compound; space group; case; method; result; expt.
yttrium niobate; P2₁/c, no. 14; -; SevenNet-l3i5 (machine-learned potential); "shear modulus (Hill average) 75.88 GPa; Young's modulus (Hill average) 197.5 GPa; Poisson's ratio (Hill average) 0.302; longitudinal speed of sound in a polycrystal 7.312 km/s; transverse speed of sound in a polycrystal 3.897 km/s; elastic Debye temperature 542.8 K"; -
lead metagermanate; Pm3̄m, no. 221; -; MACE-MPA-0 (machine-learned potential); "shear modulus (Hill average) 87.47 GPa; Young's modulus (Hill average) 224.4 GPa; elastic constant C11 240.5 GPa; elastic constant C12 137.9 GPa; elastic constant C44 125.1 GPa; Poisson's ratio (Hill average) 0.283"; -
fcc hafnium; -; -; PET-OMat-S (machine-learned potential); "shear modulus (Hill average) 39.27 GPa; Young's modulus (Hill average) 102.7 GPa; elastic constant C11 115.9 GPa; elastic constant C12 75.03 GPa; elastic constant C44 60.73 GPa; Poisson's ratio (Hill average) 0.307"; "Hf (P63/mmc): shear modulus 55.8 GPa (single crystal, Hill average of measured single-crystal constants), Poisson's ratio 0.3 (97.0 wt% Hf, 2.8 wt% Zr); Hf (hcp, P63/mmc): Young's modulus 138 GPa (294 K)"
zinc blende aluminum antimonide; -; -; r2SCAN+rVV10; "shear modulus (Hill average) 32.01 GPa; Young's modulus (Hill average) 80.95 GPa; elastic constant C11 86.88 GPa; elastic constant C12 42.56 GPa; elastic constant C44 40.95 GPa"; shear modulus 31.9 GPa, Young's modulus 83 GPa (polycrystal, 298 K), C11 87.69 GPa (zinc blende, 300 K), C12 44.2 GPa (single crystal, 298 K, adiabatic), C44 41.6 GPa (cubic ZnS structure)
WZr₂SnS₈; C2/m, no. 12; -; PET-OMAD-S (machine-learned potential); "shear modulus (Hill average) 22.60 GPa; Young's modulus (Hill average) 54.81 GPa"; -
SrCu2S2; I4/mmm; on the lattice of BaCu2S2; GGA-PBEsol; "shear modulus (Hill average) 18.49 GPa; Young's modulus (Hill average) 50.21 GPa; elastic constant C11 126.4 GPa; elastic constant C12 10.44 GPa; elastic constant C13 36.44 GPa"; -
CoPdNi2Ge4; Pm; -; PET-OMat-S (machine-learned potential); "shear modulus (Hill average) 54.13 GPa; Young's modulus (Hill average) 143.6 GPa"; -
Sc5RuN6; P-3m1; -; PET-OMat-S (machine-learned potential); "shear modulus (Hill average) 112.0 GPa; Young's modulus (Hill average) 285.0 GPa; elastic constant C11 333.4 GPa; elastic constant C12 144.5 GPa; elastic constant C13 146.2 GPa; elastic constant C33 334.9 GPa"; -
marcasite-type ruthenium diarsenide; Pnnm, no. 58; -; WC; "shear modulus (Hill average) 113.3 GPa; Young's modulus (Hill average) 277.2 GPa"; -
indium monosulfide; C2/m, no. 12; -; PBE+D3(BJ); "shear modulus (Hill average) 20.43 GPa; Young's modulus (Hill average) 51.89 GPa; Poisson's ratio (Hill average) 0.270"; -
Mg2Zn3O5; R3m; -; SevenNet-0 (machine-learned potential); "shear modulus (Hill average) 41.48 GPa; Young's modulus (Hill average) 111.8 GPa; elastic constant C11 198.2 GPa; elastic constant C12 94.01 GPa; elastic constant C13 77.28 GPa; elastic constant C33 210.7 GPa"; -
Au₃In₂Sn; C2/m, no. 12; -; PET-OMat-S (machine-learned potential); "shear modulus (Hill average) 8.78 GPa; Young's modulus (Hill average) 24.76 GPa; Poisson's ratio (Hill average) 0.410; longitudinal speed of sound in a polycrystal 2.242 km/s; transverse speed of sound in a polycrystal 0.876 km/s; elastic Debye temperature 104.4 K"; -